LDA predicts that ZrSn3S3Se5 (P3m1, No. 156) has an average volume per atom of 23.4 Å³ per atom.

AM05 predicts that cesium potassium sulfide (CsKS) (P4/nmm, No. 129) has an average volume per atom of 35.9 Å³ per atom.

MS1 predicts that La2AsTe (P4/mmm) has an average volume per atom of 31.6 Å³ per atom.

PET-OMAD-S (machine-learned potential) gives the Au-Ga-Sn compound AuGaSn (F-43m, No. 216) an average volume per atom of 21.8 Å³ per atom.

PBEsol predicts that Sr2Cu2CdO2Se2 (I4/mmm, No. 139) has an average volume per atom of 17.6 Å³ per atom.

SevenNet-0 (machine-learned potential) predicts that scandium silver fluoride (ScAgF4) (P4/mmm, No. 123) has an average volume per atom of 13.2 Å³ per atom.

PET-OMat-S (machine-learned potential) gives Na2Al2Se3S (P1) an average volume per atom of 25.9 Å³ per atom.

r²SCAN+D3(BJ) predicts that HfMoS3Te (P3m1) (at 0.5 GPa) has an average volume per atom of 21.0 Å³ per atom.

PET-OMAD-S (machine-learned potential) gives HgCu2SiS2Se2 (Fmm2) an average volume per atom of 20.3 Å³ per atom.

MACE-MPA-0 (machine-learned potential) predicts that YScAu2Ge2 (P3m1) has an average volume per atom of 20.1 Å³ per atom.

HSE06 gives the Hf-Ga-Al compound HfGaAl (Pmma, No. 51) an average volume per atom of 17.4 Å³ per atom.

AM05 predicts that rock-salt ZnO (Fm-3m) (+1.5% biaxial strain in the (110) plane) has an average volume per atom of 9.9 Å³ per atom. In the lab, unstrained ZnO (P63mc) shows a volume of 11.90 Å³/atom (293 K, diffraction).